DFT results

Task: estimate the HSE06 result for Na2HgSiS3Se (Cm, no. 8).
Answer: computed Eg 2.19 eV

Task: estimate the HSE06 result for α-quartz GeO2 (P3121) (-3% uniaxial strain along [0001]).
Answer: computed Eg 5.53 eV
In the lab, unstrained GeO2 (hexagonal, quartz type, P3121) shows a band gap of 6.6 eV.

Task: estimate the HSEsol+SOC result for Ge8Bi2AsP3 (Pm, no. 6).
Answer: computed Eg 0.00 eV

Task: estimate the HSE06 result for Cs2MgMnAg2S4 (C222, no. 21).
Answer: computed Eg 3.12 eV

Q: What does r²SCAN0 give for Cu4Hf2Te5S (Cm, no. 8)?
A: The computed Eg is 1.61 eV.

Task: estimate the HISS result for Hf3Nb3Ir2 (Pmm2, no. 25).
Answer: computed Eg 0.00 eV

Q: What does rMGGAC give for MgAg2Zn (P4/mmm)?
A: The computed Eg is 0.00 eV.

Task: estimate the r²SCAN+D3(BJ) result for V2Se3SH2 (Cm, no. 8).
Answer: computed Eg 0.95 eV

Q: What does DD-r²SCANH give for SrZrTeO6 (P312, no. 149) (at 3 GPa)?
A: The computed Eg is 6.04 eV.

Task: estimate the r2SCAN result for Zn7S5SeTe (R3m) (+1.5% uniaxial strain along [0001]).
Answer: computed Eg 0.58 eV

Q: What does SCAN give for LaScAg2Cd2As4 (P3m1, no. 156) (using the LaScAg2Cd2P4 cell parameters)?
A: The computed Eg is 0.54 eV.

Task: estimate the HSE06 result for LaPtSbO6 (P312, no. 149) ((10-10) biaxial strain, ε = -0.8%).
Answer: computed Eg 4.22 eV

Task: estimate the PBEsol+U result for CrHfF6 (I4/mmm, no. 139) ((110)-layered antiferromagnetic order).
Answer: computed Eg 2.32 eV

Task: estimate the HSE06+D3(BJ) result for C17H15AsO4 (P1, no. 1).
Answer: computed Eg 3.97 eV

Task: estimate the v2-sregTM result for Ni5GaP (P4/mmm, no. 123).
Answer: computed Eg 0.00 eV

Q: What does r2SCAN give for NbPdSi (Pnma) (+2% uniaxial strain along [100])?
A: The computed Eg is 0.00 eV.

Q: What does HSE06+D3(BJ) give for CdI2-type TiTe2 ((11-20) biaxial strain, ε = -2%)?
A: The computed Eg is 0.00 eV.
As measured, unstrained TiTe2 (P-3m1) has a band gap of 0 eV (metallic, no gap).

Task: estimate the HSE06 result for YGaCl6 (R-3, no. 148).
Answer: computed Eg 4.33 eV

Q: What does HSE06 give for Rb2K2HgP2 (R-3m, no. 166)?
A: The computed Eg is 1.51 eV.

Q: What does PBEsol give for Sr3Ag4Si2 (C2/m, no. 12)?
A: The computed Eg is 0.00 eV.

Task: estimate the HISS result for Hg3Zn2STe4 (R3m, no. 160).
Answer: computed Eg 0.59 eV

Q: What does r2SCAN give for BaBiAlS4 (C2/m, no. 12)?
A: The computed Eg is 1.84 eV.

Task: estimate the LDA result for CuCo2Al3 (I4/mmm) (+4.5% shear strain between [100] and [001]).
Answer: computed Eg 0.00 eV

Q: What does LDA give for Nb2WSi3C6 (P3m1, no. 156) (+2.25% shear deformation between [11-20] and [0001])?
A: The computed Eg is 0.00 eV.